DFT results

| Crystal | Space group | System | lab value | Method | Remark | Result |
|---|---|---|---|---|---|---|
| Nb<sub>3</sub>HfC<sub>4</sub> | R-3m, rhombohedral | neutral niobium vacancy (site 1 of 2), 32-atom cell | - | r²SCAN | - | density of states within about 0.4 eV of the Fermi level 0.280 states/eV per atom |
| cubic mercury telluride | - | - | shear modulus = 14.6 GPa (290 K, Hill average from single-crystal stiffnesses), Young's modulus = 39.4 GPa (290 K, Hill average from single-crystal stiffnesses), C11 = 54.8 GPa (zincblende, 290 K), C12 = 36.6 GPa (cubic), C44 = 22.2 GPa, Poisson's ratio = 0.344 (isotropic average of measured elastic constants) | LDA | doubtful | shear modulus (Hill average) 12.22 GPa; Young's modulus (Hill average) 33.77 GPa; elastic constant C11 56.02 GPa; elastic constant C12 43.07 GPa; elastic constant C44 18.69 GPa; Poisson's ratio (Hill average) 0.381 |
| GeSi3O8 | Cmmm | - | - | PBE | - | lattice constant a 6.067 Å; lattice constant b 6.113 Å; lattice constant c 5.518 Å |
| manganese disulfide (MnS<sub>2</sub>) | Pa-3, cubic | (001) face, 5.4 Å film | - | PBE | - | largest spin moment on one atom 3.254 μB |